Simulation summary

* HfTiO4 (P-4m2): r²SCAN formation energy -3.43 eV/atom; vs observed: HfTiO4 (orthorhombic alpha-PbO2 type, disordered, Pbcn): formation enthalpy = -2034 kJ/mol (powder, 298 K, oxide-melt solution calorimetry with tabulated oxide enthalpies)